Calculated properties

hybrid DFT (HSE06) gives trigonal Zn2TeSe (P3m1, trigonal) a calculated minimum direct band gap of 1.512 eV. Measurements on ZnSe0.5Te0.5 (alloy, F-43m) find a band gap of 2.3 eV.

B3LYP predicts that tetragonal ZrO2 (P42/nmc, tetragonal) ((110) biaxial strain, ε∥ = +3%, ε⊥ = 0) has a calculated minimum direct band gap of 5.897 eV. In the lab, ZrO2 (tetragonal, P42/nmc) shows a smallest direct gap of 5.87 eV (film, nanostructure, 5 nm layers in Al2O3 nanolaminate, Al2O3 absorption subtracted, optical transmission and reflection).

HSE06@PBE gives tetragonal NaBr2Cl (P4/mmm, tetragonal) a calculated minimum direct band gap of 2.437 eV.

hybrid DFT (HSE06) gives trigonal AlInGa2O6 (P-3m1, trigonal) a calculated minimum direct band gap of 3.946 eV.

optB88-vdW predicts that α-MoTe2 (-0.75% (0001) biaxial strain) has a calculated minimum direct band gap of 0.960 eV. When unstrained MoTe2 (P63/mmc) is measured, the smallest direct gap is 1.03 eV (room-temperature photoluminescence).

BLYP predicts that tetragonal Hf3ZrO8 (P-4m2, tetragonal) ((100) biaxial strain, ε∥ = +1.6%, ε⊥ = 0) has a calculated minimum direct band gap of 4.335 eV.

PBE0@PBE predicts that GeSiO4 (P21) (+1.6% uniaxial strain along [001]) has a calculated minimum direct band gap of 6.885 eV.

hybrid DFT (HSE06) gives rhombohedral GaAlO3 (R3c, rhombohedral) a calculated minimum direct band gap of 5.489 eV. Experiment gives GaAlO3 (alloy, R-3c) a band gap of 6.45 eV (film, XPS energy-loss onset).

hybrid DFT (HSE06) predicts that 3C-SiC (F-43m) (+2% biaxial strain in the (111) plane) has a calculated minimum direct band gap of 5.624 eV. Experimentally, unstrained SiC (cubic, F-43m) has a smallest direct gap of 6.0 eV (300 K).

DFT (PBE) predicts that trigonal MgGeN2 (P3m1, trigonal) (using the MgSiN2 cell parameters) has a calculated minimum direct band gap of 0.643 eV. In experiments on MgGeN2 (Pna21), the band gap is 4.28 eV (film, optical transmittance).

HSE06@PBE gives cubic perovskite BaZrO3 a calculated minimum direct band gap of 5.276 eV. As measured, it has a smallest direct gap of 5.3 eV (cubic perovskite, Gamma-Gamma).

HSE06+D3(BJ) gives orthorhombic BiSbS2I2 (Pmn21, orthorhombic) (+1.5% uniaxial deformation along [100], cell otherwise fixed) (remark: doubtful: the step to a band edge, which was taken from another method's bands, may not hold here) a calculated minimum direct band gap of 2.335 eV.

HSE06+SOC gives InN (at 3 GPa) a calculated minimum direct band gap of 0.647 eV. In the lab, InN (P63mc) at ambient pressure shows a band gap of 0.7 eV (approximate).

r²SCANh gives Sr2BN2Br (R-3m) (-3% biaxial strain in the (0001) plane, other dimensions held) a calculated minimum direct band gap of 4.414 eV.

DFT (r2SCAN) gives rhombohedral CaZnO2 (R3m, rhombohedral) a calculated minimum direct band gap of 2.081 eV.

SCAN predicts that monoclinic Ga3AlPAs3 (Pm, monoclinic) has a calculated minimum direct band gap of 1.356 eV.

DFT (r2SCAN) gives monoclinic ZrTiSe4 (P21/m, monoclinic) a calculated minimum direct band gap of 0.463 eV.

DFT (PBE) gives trigonal Y2Al5BN8 (P3m1, trigonal) a calculated minimum direct band gap of 2.248 eV.

PBE+D3(BJ) predicts that trigonal WSSe (P-3m1, trigonal) (-2% (0001) biaxial strain) has a calculated minimum direct band gap of 1.408 eV. Measurements on WSSe (alloy, P63/mmc) find an optical gap of 1.77 eV (1 layer, micro-photoluminescence peak).

hybrid DFT (HSE06) predicts that 1T-HfSe2 (P-3m1, trigonal) (at 1 GPa) has a calculated minimum direct band gap of 2.050 eV. Measurements on HfSe2 (1T, P-3m1) at ambient pressure find a smallest direct gap of 2.02 eV (reflectivity).

DFT (PBE) gives hexagonal Mg2In2O5 (P63/mmc, hexagonal) a calculated minimum direct band gap of 1.618 eV.

DFT (LDA) predicts that CuGaCl4 (P2/m) (on the lattice of CuAlCl4) has a calculated minimum direct band gap of 0.605 eV.

LAK predicts that rhombohedral AgBiO2 (R-3m, rhombohedral) (using the NaBiO2 cell parameters) has a calculated minimum direct band gap of 1.524 eV.

rev-vdW-DF2 predicts that hexagonal InScO3 (P63/mmc, hexagonal) has a calculated minimum direct band gap of 2.372 eV.